Simulation summary

We ran HSE06 hybrid DFT on AgCrSe2 (R3m) and found that its calculated minimum direct energy gap is 1.92 eV and its bandgap calculated with spin–orbit coupling (SOC) is 1.10 eV. Experiment gives it a band gap of 0.5 eV (ordered layered phase, single crystal, optical conductivity from reflectivity). Experiment gives AgCrSe2 (R3m) a smallest direct gap of 0.84 eV (film, 100 nm, optical absorption edge).
We ran HSE06 hybrid DFT on AlSi6As (R3m) and found that its calculated minimum direct energy gap is 0.40 eV.
We ran HSE06 hybrid DFT on chalcopyrite MgSnAs2 and found that its calculated minimum direct energy gap is 1.24 eV.
When Ca4OCl6 (P63mc) is calculated with HSE06 hybrid DFT, the calculated minimum direct energy gap is 6.78 eV, the ρ is 2.62 g/cm^3 and the energy above the convex hull of competing phases is -4 meV/atom.
When SrZn2N2 (P-3m1, trigonal) is calculated with HSEsol, the calculated minimum direct energy gap is 1.76 eV and the ρ is 6.28 g/cm^3. Experiment gives it a band gap of 1.6 eV (powder).
When Li2Ca2P6O18·8H2O (P-1, triclinic) is calculated with HSE06 hybrid DFT, the calculated minimum direct energy gap is 7.49 eV.
We ran r2SCANh on LiPbF5 (C2/c, monoclinic) and found that its calculated minimum direct energy gap is 4.92 eV, its ρ is 4.83 g/cm^3 and its energy above the convex hull of competing phases is 31 meV/atom.
When PbZn2F6 (P-31m) is calculated with HSE06 hybrid DFT, the calculated minimum direct energy gap is 6.16 eV.
We ran HSE06 hybrid DFT on Zn2SeS (P-4m2, tetragonal) and found that its calculated minimum direct energy gap is 2.76 eV.
When corundum iridium(III) oxide is calculated with HSE06 hybrid DFT, the calculated minimum direct energy gap is 2.77 eV.
We ran r2SCAN0 on ScGeTe4 (C2/m, monoclinic) and found that its calculated minimum direct energy gap is 1.21 eV, its ρ is 4.61 g/cm^3 and its energy above the convex hull of competing phases is 78 meV/atom.
We ran HSE06 hybrid DFT on SrLaNiRuO6 (Pc) and found that its calculated minimum direct energy gap is 2.66 eV.
We ran HSE06 hybrid DFT on ZrSn2Se4 (Pbam, orthorhombic) and found that its calculated minimum direct energy gap is 1.06 eV and its bandgap calculated with spin–orbit coupling (SOC) is 0.99 eV.
We ran HSE06 hybrid DFT on Zn2GeSiP4 (I-4, tetragonal) and found that its calculated minimum direct energy gap is 2.07 eV and its bandgap calculated with spin–orbit coupling (SOC) is 1.87 eV.
When In4As3P (P-43m, cubic) is calculated with HSE06 hybrid DFT, the calculated minimum direct energy gap is 0.66 eV.
We ran HSE06 hybrid DFT on Li2Cu2ZrSe4 (C2/m, monoclinic) and found that its calculated minimum direct energy gap is 0.60 eV and its bandgap calculated with spin–orbit coupling (SOC) is 0.55 eV.